Computed values

DFT (PBEsol) gives CaCu3O4 in Cmmm (remark: doubtful) a lowest optical phonon at the zone centre (negative if imaginary) of 99.39 cm⁻¹. r2SCAN meta-GGA gives Hf5Te6Se2 in C2/m a density of states within about 0.4 eV of the Fermi level of 0.427 states/eV per atom. rVV10 predicts that HfNbSeTe3 in Pm (remark: without LO-TO splitting) has a top optical phonon of 219 cm⁻¹. SevenNet-0 (machine-learned potential) predicts that NaCuMnSe2 in Cm has a volume of 21 Å³ per atom. rev-vdW-DF2 gives K2PdSe2 in Cmc21 a mean electron mass of 0.61 electron masses. r2SCAN meta-GGA gives Ba4Pt2AuZn in P-6m2 (+2.4% biaxial strain in the (11-20) plane) a lattice constant a of 4.729 Å, a lattice constant c of 17.16 Å, a density of 6.139 g/cm³, a mean distance to the nearest neighbour of 3.005 Å, a shortest distance from Au to its first shell of neighbours of 2.700 Å and a longest distance from Au to its first shell of neighbours of 2.703 Å. When unstrained YVO4 (I41/amd) is measured, the volume is 13.28 Å³/atom (diffraction). SevenNet-0 (machine-learned potential) predicts that scheelite-type YVO4 (-4.5% uniaxial strain along [001]) has a volume of 12 Å³ per atom. HSE06 hybrid DFT predicts that Ag5Al2 in I4/mmm (at 2.5 GPa) has a density of states within about 0.2 eV of the Fermi level of 0.204 states/eV per atom. mBEEF gives ordered MgSe0.5S0.5 in P-4m2 (-2% uniaxial strain along [100]) (remark: doubtful) a hole mass (harmonic mean over directions) of 0.718 m_e. DFT (PBEsol) gives Ru2AgCu3 in Amm2 (+3% uniaxial strain along [001]) a volume of 13 Å³ per atom. r²SCAN+D3(BJ) predicts that ZrAs2O6F2 in P-3m1 (on the lattice of ZrP2O6F2) has a mean distance to the nearest neighbour of 1.688 Å and a mean distance from the As site to its 4 nearest neighbours of 1.657 Å. DFT (PBEsol) predicts that CaYB2O6 in R-3 has an energy of formation of -2.8 eV per atom. HSE06 hybrid DFT predicts that Cs3SbO4 in Imm2 (remark: doubtful) has a hole mass (harmonic mean over directions) of 3.979 m_e. DFT (PBEsol) gives KNaMnH6 in P4/nmm an energy of formation of -0.1 eV per atom. r2SCAN meta-GGA predicts that Pb6S2SeTe3 in Pmmm has an energy of formation of -0.5 eV per atom. HSE06 hybrid DFT gives Tl2ZnF4 in I4/mmm (-2% biaxial strain in the (001) plane) a theoretical smallest direct gap of 4.789 eV, a median energy of the optical transitions of 8.728 eV, an energy relative to the unstrained cell of 3.765 meV/atom and a mean in-plane stress, positive in tension of -1.591 GPa.